Compound	Space group	Case	Functional	Remark	Result	expt.
spinel mercury thiochromite	-	-	DFT (PBE)	-	net magnetic moment 0.9 μB per atom	saturation moment per atom = 0.78 μB (spinel, in a saturating field, metamagnetic, spiral order in zero field)
orthorhombic Sn2MnK2O6	C2221	-	PBE+U	-	largest spin moment on one atom 4.570 μB	-
cubic AlRu2Mo	Fm-3m	-	DFT (PBEsol)	-	volume 14 Å³ per atom	-
trigonal thallium pyrovanadate	P-3m1	uniaxial strain ∥ [1-100]: +2%	PET-MAD-S 1.6 (machine-learned potential)	-	energy relative to the unstrained cell 0.744 meV/atom; uniaxial stress, positive in tension 0.603 GPa	-
tetragonal Zn8Mn4La	I4/mmm	at the lattice parameters of LaMn4Al8	PW91	-	density of states within about 0.4 eV of the Fermi level 0.866 states/eV per atom; spin polarisation near the Fermi level -38.08 %; largest spin moment on one atom 2.748 μB	-
wurtzite gallium(III) phosphide	-	uniaxial strain ∥ [11-20]: +0.5%	DFT (PBEsol)	-	lattice constant a 3.831 Å; lattice constant c 6.311 Å; density 4.155 g/cm³; mean distance to the nearest neighbour 2.351 Å; shortest distance from P to its first shell of neighbours 2.351 Å; longest distance from P to its first shell of neighbours 2.362 Å	GaP (P63mc): a = 3.842, c = 6.335 Å (nanostructure, synchrotron X-ray diffraction); unstrained GaP (F-43m): density = 4.13 g/cm³ (theoretical density)
trigonal PbGe2ZrTe5	P3m1	-	rev-vdW-DF2	-	formation energy -0.4 eV per atom	-
BaSi2	P-3m1	on the lattice of CaSi2	DFT (PBEsol)	without LO-TO splitting	highest zone-center phonon frequency 532 cm⁻¹	BaSi2 (orthorhombic, Pnma): highest zone-centre phonon = 486 cm⁻¹ (film, Raman microscopy)
cubic FeAgK2F6	Fm-3m	uniaxial strain ∥ [111]: +2%	LDA+U	not the ground state; doubtful	hole mass (harmonic mean over directions) 1.422 m_e	-
rhombohedral AlGaAsSb	R3m	(0001)-plane biaxial strain: +2%	DFT (PBE)	-	strain normal to the (0001) plane -0.930 %	-
In6TeS2Se3	-	two-dimensional crystal, -1.2% equibiaxial in-plane strain	DFT-LDA	-	electron affinity 4.6 eV	-
monoclinic ZnBaOSe	Pm	(001)-plane biaxial strain: -3%	DFT (PBE)	-	mean electron effective mass 0.35 electron masses	-
φ-AgIn2	I4/mcm	+1.6% biaxial strain in the (001) plane	PET-OMAD-S (machine-learned potential)	-	volume 22 Å³ per atom	unstrained AgIn2 (I4/mcm): volume = 22.17 Å³/atom (diffraction)
CsO3Cl	Pnma	+2.4% biaxial strain in the (001) plane	PET-OMat-S (machine-learned potential)	-	energy relative to the unstrained cell 1.153 meV/atom; mean in-plane stress, positive in tension 0.292 GPa	-
cubic SnZrBa2O6	Fm-3m	-	HSEsol	-	calculated smallest direct gap 5.950 eV	BaZr0.5Sn0.5O3 (alloy, Pm-3m): band gap = 4.2 eV (UV-vis diffuse reflectance at room temperature)
cubic Al2CoPt	Fm-3m	-	DFT (PBEsol)	-	formation energy -0.8 eV per atom	-
SnGe7	Pmm2	-	PET-MAD-S 1.6 (machine-learned potential)	-	formation energy 0.0 eV per atom	-
monoclinic NiCo3Ge2	Pm	sheared by +4.5% between the [100] and [010] axes	vdW-DF-cx	-	net magnetic moment 0.2 μB per atom	-
rhombohedral indium gallium zinc oxide	R3m	uniaxial strain ∥ [0001]: +3%	DFT (PBEsol)	-	energy relative to the unstrained cell 5.554 meV/atom; uniaxial stress, positive in tension 5.432 GPa	-
CuAu-ordered GaAlAs2	-	-	DFT (PBE)	-	lowest optical phonon at the zone centre (negative if imaginary) 86.19 cm⁻¹	-
orthorhombic AsTaO4	Pnna	-	DFT (PBE)	-	volume 14 Å³ per atom	-
trigonal Pb2SSe	P3m1	-	PET-OMat-S (machine-learned potential)	-	elastic constant C11 48.31 GPa; elastic constant C12 50.69 GPa; elastic constant C13 9.32 GPa; elastic constant C33 49.54 GPa; elastic constant C44 10.69 GPa	-
tetragonal NbTa2HfC4	I4/mmm	(110) in-plane biaxial strain of +2.25%, no out-of-plane cell relaxation	PET-MAD-S 1.6 (machine-learned potential)	-	energy relative to the unstrained cell 20.88 meV/atom; mean in-plane stress, positive in tension 12.38 GPa	-
WAs2	I4/mmm	-	rev-vdW-DF2	-	formation energy 0.3 eV per atom	-